First-principles data

| compound | symmetry | lab value | theory | volume per atom [A^3/atom] |
|---|---|---|---|---|
| LaZrTa3O11 | P6_322, no. 182 | - | r2SCAN+rVV10 | 13.4 |
| rosiaite-type strontium metaantimonate | - | volume = 14.35 Å³/atom (294 K, diffraction) | HSE06 | 14.5 |
| GaAsSe3 | Cmc2_1, no. 36 | - | rev-vdW-DF2 | 24.8 |
| Cu16Zn7CoSn8S32 | I-4, no. 82 | - | r2SCAN | 19.8 |
| Zr5Sb3S | P6_3/mcm, no. 193 | - | r2SCAN+rVV10 | 20.8 |
| LiCuCO3 | Ibca, no. 73 | - | r2SCAN | 10.6 |
| Zr2AlN | P63/mmc | - | r2SCAN | 16.4 |
| ReSbO6 | Fm-3m, no. 225 | - | r2SCAN | 13.6 |
| ZnGaSnSb3 | Imm2, no. 44 | - | r2SCAN | 30.7 |
| LiSr7W16O48 | P1, no. 1 | - | r2SCAN+U | 14.3 |
| TaVB3 | Cmcm, no. 63 | - | r2SCAN | 9.1 |
| YMn2O5 | Pbam | - | r2SCAN | 10.9 |
| Pm15ScSe8O48 | P1, no. 1 | - | r2SCAN | 12.9 |
| TbFe4B | P6/mmm | - | r2SCAN | 13.1 |
| K2MoF5 | P212121 | - | r2SCAN+U | 16.6 |
| PbY2I2 | R-3m, no. 166 | - | r2SCAN+rVV10 | 35.4 |
| Sc2WC2 | C2/c, no. 15 | - | PBEsol | 13.7 |
| Zr4Cu2In5 | P2/m | - | r2SCAN | 20.4 |
| ScZr2N3 | P-3m1, no. 164 | - | r2SCAN | 11.8 |
| ZnBe3Se4 | I-42m | - | r2SCAN | 18.5 |
| Hg2TeS | I-42d | - | r2SCAN+rVV10 | 29.9 |
| M-fergusonite dysprosium tantalate | - | DyTaO4 (P2/c): volume = 12.36 Å³/atom (diffraction) | r2SCAN | 12.2 |
| CaAs2S2F4 | I4/mmm, no. 139 | - | r2SCAN | 14.0 |
| Sc2Ir2Al | Immm, no. 71 | - | r2SCAN | 17.7 |